Simulation summary

* HgS (Pnma): r²SCAN mean atomic volume 25.9 A^3/atom; vs experiment: HgS (F-43m): volume = 25.05 Å³/atom (diffraction)
* Mo₂CrHg₃B₆P₁₂ (P6̄2m): HSE06 mean atomic volume 14.5 A^3/atom
* GeSiTe₃ (P3̄1m): r2SCAN+rVV10 mean atomic volume 29.0 A^3/atom
* HfTe₄ (P4/mcc): r2SCAN+rVV10 mean atomic volume 31.3 A^3/atom
* TaWB₂ (Amm2): r²SCAN mean atomic volume 10.8 A^3/atom
* V₄O₉ (C2/c): r2SCAN+U mean atomic volume 10.0 A^3/atom; vs experiment: V4O9 (Pnma): volume = 11.76 Å³/atom (diffraction)
* Rb₃TaO₃(O₂) (P2₁/c): r2SCAN0 mean atomic volume 21.6 A^3/atom
* WO₃ (tungsten(VI) oxide) (P2₁/c): r2SCAN+U mean atomic volume 13.4 A^3/atom; vs experiment: WO3 (P4/nmm): volume = 13.83 Å³/atom (diffraction)
* AgAuSb₂Te₄ (C2/c): r²SCAN mean atomic volume 31.7 A^3/atom
* NiAl₉ (P4/mmm): r²SCAN mean atomic volume 15.1 A^3/atom
* Y₃Ru₃Ga (Cmcm): r²SCAN mean atomic volume 20.6 A^3/atom
* Rb₁₀O (P4/mmm): r²SCAN mean atomic volume 96.1 A^3/atom